Compound  Space group  observed  Functional  Remark  Result
SmInN2  R-3m  -  DFT-HSE06  4f levels left out  calculated lowest direct bandgap 2.54 eV; calculated E_gap with SO coupling 2.34 eV
trigonal InS  P-3m1  InS (Pnnm): band gap 1.9 eV (single crystal, 300 K, optical measurements)  HSE06+D3  -  calculated energy gap 1.48 eV